Computed values

When vanadium diboride (R-3m) (on the lattice of CrB2) is calculated with HSE12s+SOC, the calculated E_gap is 0.00 eV. In the lab, unstrained VB2 (P6/mmm) shows a band gap of 0 eV (a metal, no gap).
When BaBiISr (R3m) is calculated with HSE06, the calculated E_gap is 1.58 eV.
We ran HSE06 on AlIn2Lu (P4/mmm) and found that its calculated E_gap is 0.00 eV.
We ran optB88-vdW on CoMoTa2 (P4/mmm) and found that its calculated E_gap is 0.00 eV.
We ran rev-vdW-DF2 on Li2Zn2AsP (Cm) (+2.4% uniaxial strain along [100], other dimensions held) and found that its calculated E_gap is 0.81 eV.
When pyrite palladium diselenide is calculated with vdW-DF, the calculated E_gap is 0.00 eV. Experimentally, PdSe2 (Pbca) has a band gap of 0.4 eV (thermal gap).
We ran DD-r2SCANH on dimagnesium silicate (Fddd) and found that its calculated E_gap is 8.13 eV. Experiment gives Mg2SiO4 (forsterite, Pnma) an optical gap of 7.5 eV (single crystal, onset of absorption, possibly excitonic, band gap may be higher, optical transmission).
When Hg2LiS2Se2Tl (C2) is calculated with MS2, the calculated E_gap is 0.47 eV.
When Au3NbTe4 (P-43m) (-3% biaxial strain in the (110) plane, other dimensions held) is calculated with r2SCAN0, the calculated E_gap is 2.23 eV.
When CdO5Sn4 (I-4m2) is calculated with PBEsol, the calculated E_gap is 0.00 eV.
When In2S2Se2Zn (P1) (at 2 GPa) is calculated with optB88-vdW+U, the calculated E_gap is 1.27 eV.
When Ag2CaIn (Fm-3m) (at 4.5 GPa) is calculated with r2SCAN, the calculated E_gap is 0.00 eV.
We ran HSEsol on Al2Ga3P3Se3 (Pm) and found that its calculated E_gap is 1.71 eV.
When RbScTe2 (P63/mmc) (on the lattice of RbYTe2) is calculated with HSE06, the calculated E_gap is 1.97 eV.
When AsAuCs2 (Cmcm) is calculated with r2SCAN, the calculated E_gap is 1.09 eV.
We ran PBEsol on caesium tellurite (P321) and found that its calculated E_gap is 3.48 eV.
We ran HSE06 on Co3CuTa2 (R-3m) and found that its calculated E_gap is 0.00 eV.
When Cd4Co (I4/m) (+1.5% biaxial strain in the (001) plane) is calculated with HSEsol, the calculated E_gap is 0.00 eV.
We ran HISS+SOC on B2Hf2W (P4/mbm) and found that its calculated E_gap is 0.00 eV.
We ran GFN1-xTB (tight binding) on CSi3 (R3m) (at 5 GPa) and found that its calculated E_gap is 0.00 eV.
We ran HSE06+D3 on Cl6HgPt (C2/m) (+3% uniaxial strain along [001]) and found that its calculated E_gap is 2.57 eV.
We ran SOGGA11-X on tetragonal lanthanum orthovanadate and found that its calculated E_gap is 6.76 eV. Experimentally, LaVO4 (monoclinic monazite, P21/c) has a band gap of 3.5 eV (powder).
We ran HSE06 on MgSr2Zn (R3m) and found that its calculated E_gap is 0.00 eV.
When CuLa2O6Y (P2/m) is calculated with HSE06, the calculated E_gap is 2.23 eV.
When Cu2HgSe3SnTe (Cm) (-1.5% biaxial strain in the (010) plane) is calculated with rVV10, the calculated E_gap is 0.00 eV.
We ran LDA (VWN) on orthorhombic GeS (Pnma) (+3% shear strain between [010] and [100]) and found that its calculated E_gap is 1.01 eV. In experiments on unstrained GeS (Pnma), the band gap is 1.59 eV (single crystal, room-temperature absorption).
We ran PBEsol on Ca3Cu2O5 (Immm) and found that its calculated E_gap is 0.00 eV.
We ran TPSSh on Br2ICl (C2/m) (+3% biaxial strain in the (001) plane, other dimensions held) and found that its calculated E_gap is 2.08 eV.
When GaN2Sc (R-3m) (-1% uniaxial strain along [0001]) is calculated with r2SCAN+rVV10, the calculated E_gap is 1.82 eV.
We ran r2SCAN on NaPPtS4 (I4/mcm) (at 1.5 GPa) and found that its calculated E_gap is 1.62 eV.
We ran PBEsol on PTe (I4/mmm) and found that its calculated E_gap is 0.00 eV.
We ran PBEsol on O6SeSnZn (P312) (on the lattice of CdSnSeO6) (remark: doubtful: two programs disagree under PBEsol) and found that its calculated E_gap is 0.45 eV.